MS2 predicts that Ti2GaN (P63/mmc) has a bulk elastic modulus of 174 GPa. Measurements on it find a bulk modulus of 189 GPa (powder, synchrotron XRD in a diamond anvil cell to 50 GPa).